Calculated properties

hexagonal Ge1 Mn3 (space group P6_3/mmc) by PBE => lattice constant a 5.169 Å, lattice parameter c 4.179 Å, density 8.157 g/cm³, mean nearest-neighbour distance 2.520 Å, shortest Mn nearest-neighbor distance 2.498 Å; vs observed: a = 5.347 Å (D0_19, composition Mn3.4Ge)
SnGe (space group P63mc), -0.8% uniaxial strain along [11-20] by PBE => lattice constant a 4.388 Å, lattice parameter c 7.199 Å, density 5.322 g/cm³, mean nearest-neighbour distance 2.680 Å, minimum first-shell distance around Ge 2.680 Å, longest Ge–X distance (X = first-shell neighbor) 2.699 Å
CaMnGeO4 (space group Pnma) by PBE+U => lattice constant a 11.45 Å, b-axis length 6.586 Å, lattice parameter c 5.164 Å
hexagonal La2 Mg17 (space group P6_3/mmc), (11-20) biaxial strain, ε = -3% by PBE => lattice constant a 10.17 Å, lattice parameter c 9.850 Å, density 2.544 g/cm³, mean nearest-neighbour distance 2.988 Å, minimum first-shell distance around La 3.440 Å, longest La–X distance (X = first-shell neighbor) 3.988 Å; vs observed: unstrained La2 Mg17 (hexagonal, P63/mmc): a = 10.36, c = 10.24 Å
monoclinic As1 Ga3 In4 P6 (space group Cm) by r2SCAN => lattice constant a 17.73 Å, b-axis length 4.052 Å, lattice parameter c 9.945 Å, density 4.662 g/cm³, mean nearest-neighbour distance 2.436 Å, conventional unit cell angle β 112.1 °
orthorhombic Cu1 In1 O1 (space group Cmme) by PBEsol => lattice constant a 5.946 Å, b-axis length 8.506 Å, lattice parameter c 4.037 Å, density 6.322 g/cm³, mean nearest-neighbour distance 1.992 Å
monoclinic Cd4 S1 Se1 Te2 (space group Pm) by PBE => lattice constant a 6.305 Å, b-axis length 4.485 Å, lattice parameter c 8.995 Å, density 5.327 g/cm³, mean nearest-neighbour distance 2.674 Å, conventional unit cell angle β 90.03 °
zinc-blende AlP by PBE => lattice constant a 5.511 Å, density 2.299 g/cm³, mean nearest-neighbour distance 2.387 Å, minimum first-shell distance around Al 2.387 Å, longest Al–X distance (X = first-shell neighbor) 2.387 Å; vs observed: a = 5.463 Å (298 K), density = 2.4 g/cm³ (cubic, 300 K)
orthorhombic Mn1 Ni2 Pt1 (space group Pmm2), (001) biaxial strain, ε = -2% by PBEsol => lattice constant a 2.646 Å, b-axis length 4.086 Å, lattice parameter c 4.447 Å, density 12.69 g/cm³, mean nearest-neighbour distance 2.519 Å, minimum first-shell distance around Mn 2.518 Å
cubic Ge1 N8 Sn5 (space group F-43m) by r2SCAN => lattice constant a 8.918 Å, density 7.289 g/cm³, mean nearest-neighbour distance 2.056 Å, minimum first-shell distance around Ge 1.969 Å, longest Ge–X distance (X = first-shell neighbor) 1.969 Å
α-SnS (space group Pnma), (100) biaxial strain, ε = -1.2% by rVV10 => lattice constant a 11.58 Å, b-axis length 4.016 Å, lattice parameter c 4.381 Å, density 4.916 g/cm³, mean nearest-neighbour distance 2.686 Å, minimum first-shell distance around Sn 2.686 Å; vs observed: SnS (Pnma): a = 11.2, b = 3.987, c = 4.334 Å (diffraction, on the paper's own axes); unstrained SnS (orthorhombic, Pnma): density = 5.22 g/cm³ (298 K)
RuCoNiSi6 (space group P3m1), -0.75% biaxial strain in the (0001) plane by LDA => lattice constant a 3.767 Å, lattice parameter c 9.525 Å, density 5.494 g/cm³, mean nearest-neighbour distance 2.292 Å, minimum first-shell distance around Ru 2.358 Å, longest Ru–X distance (X = first-shell neighbor) 2.492 Å